Calculated properties

HSE12 predicts that CdSe [#225] (-1% biaxial strain parallel to (001)) has a volume of 23 Å³/atom. When unstrained CdSe (P63mc) is measured, the volume is 28.05 Å³/atom (diffraction).